Computed values

With GGA-PBEsol, we obtain for Ba2TiSnO6 (Pmm2) (+1.6% uniaxial strain along [001], other dimensions held) an effective mass of electrons of 0.36 m0.
Calculations on GaPO₄ (gallium phosphate) (I4̄, tetragonal) with PBE+D3 yield an effective mass of electrons of 0.57 m0.
Calculations on Pb₃Si₃N₈ (R3, rhombohedral) with AM05 (remark: doubtful: the gap is so narrow that the bands may be inverted) yield an effective mass of electrons of 0.14 m0.
With GGA-PBEsol, we obtain for Pb₅S₃Te₂ (R3̄m, rhombohedral) (under biaxial strain of +1.6% in the (0001) plane, other dimensions fixed) (remark: doubtful) an effective mass of electrons of 0.12 m0.
Calculations on TiSiC₂ (P6₃mc, hexagonal) with SCAN yield an effective mass of electrons of 0.68 m0.
Calculations on TiHfS₄ (P3m1, trigonal) with PBE+D3(BJ) (remark: doubtful: the gap is so narrow that the bands may be inverted) yield an effective mass of electrons of 0.92 m0.
With GFN1-xTB (tight binding), we obtain for PbSi₃C₄ (Cm, monoclinic) an effective mass of electrons of 0.59 m0.
Calculations on Ta2S5 (Pmmn) with r²SCAN yield an effective mass of electrons of 0.76 m0.
With r²SCAN+rVV10, we obtain for 2H-tungsten ditelluride an effective mass of electrons of 0.47 m0.
With GGA-PBEsol, we obtain for CdZn₃S₃Se (P3m1, trigonal) an effective mass of electrons of 0.14 m0.
With r²SCAN, we obtain for α-quartz SiO2 (P3221) (-2.4% biaxial strain in the (0001) plane) an effective mass of electrons of 0.49 m0. Experiment gives SiO2 (amorphous) an electron mass of 0.5 m_e (film, tunnelling effective mass, thermally grown thin oxide, Fowler-Nordheim tunnelling).
Calculations on double perovskite Cs₂KInF₆ (applied [110]–[001] shear of +4.5%) with GGA-PBE yield an effective mass of electrons of 0.57 m0.
With GFN1-xTB (tight binding), we obtain for rhombohedral molybdenum disulfide (applied [0001]–[112̄0] shear of +2.25%) (remark: doubtful: it relaxed to a cell whose proportions differ from the given one's by over 8%) an effective mass of electrons of 0.79 m0. When MoS2 (P63/mmc) is measured, the electron mass is 0.85 m_e (approximate, electron-doped surface layer, density of order 1e13 cm-2, ARPES).
With r²SCAN, we obtain for otavite (cadmium carbonate) (under biaxial strain of +1.5% in the (101̄0) plane, other dimensions fixed) an effective mass of electrons of 0.56 m0.
Calculations on InAlSn2O6 (R3) (+1% biaxial strain in the (0001) plane) with DFT-LDA yield an effective mass of electrons of 1.36 m0.
Calculations on MgZnAl4O8 (F-43m) (at 20 GPa) with SCAN yield an effective mass of electrons of 0.40 m0.
With GGA-PBEsol, we obtain for GeTeO₄ (Cmmm, orthorhombic) an effective mass of electrons of 0.86 m0.
Calculations on CsLuC₂O₆ (C2/c, monoclinic) (+1% strain applied along the [100] axis) with r²SCAN yield an effective mass of electrons of 1.06 m0.
With GGA-PBE, we obtain for an isolated sheet of MgSn₂O₃ (uniaxial Δa/a0 = +4% at fixed transverse dimensions, with a the shortest lattice vector) an effective mass of electrons of 0.89 m0.
Calculations on CaCdF₄ (R3̄m, rhombohedral) (under biaxial strain of +2.25% in the (101̄0) plane, other dimensions fixed) with DFT-LDA yield an effective mass of electrons of 0.54 m0.
With GGA-PBEsol, we obtain for Al4N3F3 (C2) (-2% biaxial strain in the (001) plane) an effective mass of electrons of 0.36 m0.
With AM05, we obtain for In2AlN3 (P3m1) (+2% biaxial strain in the (0001) plane, other dimensions held) an effective mass of electrons of 0.06 m0.
Calculations on Bi₂S₃ (bismuth sulfide) (Pnma, orthorhombic) (-2% strain applied along the [010] axis) with PBE+D3(BJ) yield an effective mass of electrons of 0.46 m0. In the lab, Bi2S3 (Pnma) shows an electron mass of 0.76 m_e (polycrystal, 3.4e+19 carriers per cm³, 295 K).
Calculations on YNbO₄ (yttrium niobate) (P4̄m2, tetragonal) with r²SCAN (remark: doubtful) yield an effective mass of electrons of 0.69 m0.
Calculations on ScAlN₂ (R3̄m, rhombohedral) (under biaxial strain of +2% in the (0001) plane, other dimensions fixed) with DFT-LDA yield an effective mass of electrons of 0.34 m0.
With GGA-PBE, we obtain for PbGa₂O₄ (Cc, monoclinic) (-1.5% equibiaxial strain in (001)) (remark: doubtful) an effective mass of electrons of 1.02 m0.
Calculations on WMo₃S₆Se₂ (Cm, monoclinic) with r²SCAN+rVV10 (remark: doubtful) yield an effective mass of electrons of 0.59 m0.
Calculations on PbNb₂O₆ (lead metaniobate) (R3, rhombohedral) (+0.5% equibiaxial strain in (0001)) with GGA-PBEsol (remark: doubtful) yield an effective mass of electrons of 6.35 m0.
With rev-vdW-DF2, we obtain for PbMgS2 (R3m) an effective mass of electrons of 0.55 m0.
Calculations on Sc₄Ga₃BN₈ (Pm, monoclinic) (under 1.5 GPa) with GLLB-SC yield an effective mass of electrons of 0.35 m0.
With WC, we obtain for K5Cl3Br2 (R-3m) (+2.4% shear strain between [0001] and [11-20]) an effective mass of electrons of 0.42 m0.
With GGA-PBEsol, we obtain for AsAl2BN4 (Cm) an effective mass of electrons of 1.05 m0.